Simulation summary

Formula & Method & Calculated E$_{gap}$ [eV] & expt. \\
\hline
orthorhombic germanium monosulfide & rev-vdW-DF2 & 1.1 & band gap 1.59 eV (single crystal, room-temperature absorption) \\